sulvanite-type Cu3NbTe4: theory against experiment

Lattice constant a. Calculations give 5.998 Å with r2SCAN meta-GGA. Measurements give 5.923 Å (powder) and 5.922 Å (powder, X-ray diffraction).